DFT results

At the a learned potential, on a structure that the potential relaxed and DFT didn't level, LiBeP in P63mc shows a volume of the MLFF-optimized structure without DFT optimization of 11.86 Å³ per atom, a ΔEf with both energy and relaxation from an ML potential instead of DFT of -0.646 eV/atom and a MLIP energy above competing phases (MLIP-relaxed structure, no DFT relaxation) of 40 meV/atom. In the lab, LiBeP (P4/nmm) shows a volume of 13.15 Å³/atom (diffraction).
At the a learned potential, on a structure that the potential relaxed and DFT didn't level, orthorhombic Cr4TiMoN6 in #59 shows a volume of the MLFF-optimized structure without DFT optimization of 9.13 Å³ per atom, a ΔEf with both energy and relaxation from an ML potential instead of DFT of -0.721 eV/atom and a MLIP energy above competing phases (MLIP-relaxed structure, no DFT relaxation) of 16 meV/atom.
At the a learned potential, on a structure that the potential relaxed and DFT didn't level, trigonal In3Se4 in #164 shows a volume of the MLFF-optimized structure without DFT optimization of 28.17 Å³ per atom, a ΔEf with both energy and relaxation from an ML potential instead of DFT of -0.567 eV/atom and a MLIP energy above competing phases (MLIP-relaxed structure, no DFT relaxation) of 96 meV/atom.
According to a learned potential, on a structure that the potential relaxed and DFT didn't, tetragonal BaHg3Te4 in #121 has a volume of the MLFF-optimized structure without DFT optimization of 32.85 Å³ per atom, a ΔEf with both energy and relaxation from an ML potential instead of DFT of -0.566 eV/atom and a MLIP energy above competing phases (MLIP-relaxed structure, no DFT relaxation) of 105 meV/atom.